Simulation summary

Formula; Space group; System; experimental value; Functional; Remark; Result
orthorhombic HfZrTi2N4; Cmmm; -; -; PET-OMAD-S (machine-learned potential); -; enthalpy of formation -1.91 eV/atom
trigonal VSnSe4; P-3m1; -; -; r2SCAN+rVV10; -; magnetic moment per atom 0.18 μB/atom
AlB2-type VB2; P6/mmm; -3% biaxial strain in the (0001) plane, other dimensions held; -; r2SCAN meta-GGA; -; lowest zone-center optical phonon frequency (negative if imaginary) 518.1 cm-1
tetragonal LaLuGa2O6; I-42m; -; -; DFT (PBEsol); -; enthalpy of formation -2.69 eV/atom
tetragonal SrLaGaO4; I4mm; -; SrLaGaO4 (K2NiF4 type, I4/mmm): density 6.388 g/cm³; DFT (PBEsol); -; "unit cell dimension a 3.841 angstrom; lattice parameter c 12.49 angstrom; density ρ 6.493 g cm⁻³; average nearest-neighbor distance ⟨d_NN⟩ 2.104 angstrom; shortest center-to-vertex distance in the Sr coordination polyhedron 2.405 angstrom; maximum first-shell bond length around strontium 2.737 angstrom"
tetragonal Mo2N; I41/amd; under uniaxial strain of -0.75% in the [100] direction; unstrained Mo2N (I41/amd): volume 11.76 Å³/atom (diffraction); MACE-MPA-0 (machine-learned potential); -; atomic volume 12.3 Å³ per atom
tetragonal BaTiO3; I4/m; -; BaTiO3 (tetragonal, P4mm): band gap 3.3 eV; HSEsol; -; theoretical band-gap energy 3.90 eV
monoclinic SnGe7Si4; Cm; biaxial ε_∥ = -1.5%, (010) plane; -; GFN1-xTB (tight binding); -; "strain energy per atom 4.626 meV/atom; average in-plane stress (σ_xx + σ_yy)/2 (tensile > 0) -2.025 GPa"
monoclinic Pt4GeSi3; Pm; under uniaxial strain of +2% in the [100] direction; -; DFT-LDA; -; "density of states N(E) averaged over approximately E_F ± 0.2 eV 0.242 states/eV per atom; strain energy per atom 2.889 meV/atom; σ (uniaxial, tension positive) 2.897 GPa"
monoclinic RuRhCo2; Cm; biaxial ε_∥ = -2%, (010) plane; -; DFT (PBEsol); -; magnetic moment per atom 0.72 μB/atom
C54-TiSi2; -; at 12 gigapascals; -; r2SCAN meta-GGA; -; density of states N(E) averaged over approximately E_F ± 0.2 eV 0.322 states/eV per atom
orthorhombic CdZn3S2Te2; Cmm2; (010) biaxial strain, ε_∥ = +2%, ε_⊥ = 0; -; PET-MAD-S 1.6 (machine-learned potential); -; "strain energy per atom 7.710 meV/atom; average in-plane stress (σ_xx + σ_yy)/2 (tensile > 0) 2.329 GPa"
PdCrO2; C2/m; +3% uniaxial strain along [010]; PdCrO2 (R-3m): ordered moment 2.2 μB (for Cr, at 2 K, by neutron diffraction, on a single crystal); HSE03; -; largest single-site spin moment (m_max) 2.345 μB
Hf2VRu3Si3; Amm2; -; -; SCAN; -; magnetic moment per atom 0.16 μB/atom
HfWO5; Pmn21; at 8 GPa; -; DFT (PBE); -; atomic volume 13.9 Å³ per atom
trigonal Ti3Mo3Al2C4; P-3m1; -; -; DFT (PBE); -; theoretical band-gap energy 0.00 eV
PbS2; I4/mcm; -0.5% biaxial strain in the (100) plane; -; SCAN; -; atomic volume 23.4 Å³ per atom
AuTlGe; P63mc; -; -; DFT (PBEsol); -; density of states N(E) averaged over approximately E_F ± 0.2 eV 0.437 states/eV per atom
rhombohedral RuCo3Si8; R-3m; -; -; SevenNet-0 (machine-learned potential); -; atomic volume 13.4 Å³ per atom
Sr3CdCrO6; R-3c; -; -; PBE+U; -; "unit cell dimension a 9.736 angstrom; lattice parameter c 11.51 angstrom"
GeSiO4; Cmmm; +3.38% shear strain between [001] and [100]; -; MACE-MPA-0+D3(BJ) (machine-learned potential); without LO-TO splitting; highest-frequency Γ mode without LO–TO splitting 880 cm-1
cubic FeS; Fm-3m; -; -; LDA (VWN); not the ground state; magnetic moment per atom 1.25 μB/atom
NaCuSn; P63/mmc; -; -; SevenNet-0 (machine-learned potential); doubtful: it relaxed to a cell whose proportions differ from the given one's by over 8%; "c44 15.37 GPa; Poisson's ratio from the Hill-averaged bulk and shear moduli 0.365; polycrystalline longitudinal elastic wave velocity v_l 3.840 km s⁻¹; transverse sound velocity v_t of the polycrystalline aggregate 1.773 km s⁻¹; Debye temperature from elastic constants 220.0 K"
orthorhombic ZrHfO4; Pnc2; -; -; MACE-MPA-0+D3(BJ) (machine-learned potential); -; enthalpy of formation -3.66 eV/atom
trigonal RuCoNiSi6; P3m1; biaxial ε_∥ = +1%, (10-10) plane; -; PET-OMat-S (machine-learned potential); -; atomic volume 13.9 Å³ per atom
trigonal CoNiSn; P3m1; -; -; r2SCAN meta-GGA; doubtful: it includes the strain energy of another functional's geometry; enthalpy of formation 0.05 eV/atom
Na6CrO5; Cmcm; -; -; PBE+U; -; "unit cell dimension a 10.36 angstrom; unit-cell parameter b 5.611 angstrom; lattice parameter c 10.60 angstrom"
α-Si3N4; P31c; biaxial ε_∥ = -3%, (0001) plane; unstrained Si3N4 (P31c): optical gap 5.6 eV (powder, diffuse reflectance edge); DFT (PBEsol); -; theoretical direct gap E_g,dir 5.099 eV
monoclinic Cu7Zn; P2/m; biaxial ε_∥ = +0.8%, (001) plane; -; PBE+D3(BJ); doubtful: it includes the strain energy of another functional's geometry; strain energy per atom 6.720 meV/atom
orthorhombic Hf2GaAl; Cmmm; -; -; DFT (PBE); -; lowest zone-center optical phonon frequency (negative if imaginary) -91.12 cm-1
orthorhombic PdS2; Pbca; -3% uniaxial deformation along [001], cell otherwise fixed; -; DFT-LDA; -; density of states N(E) averaged over approximately E_F ± 0.4 eV 0.264 states/eV per atom
trigonal TaTi3Se8; P-3m1; -; -; r2SCAN+rVV10; -; density of states N(E) averaged over approximately E_F ± 0.4 eV 0.325 states/eV per atom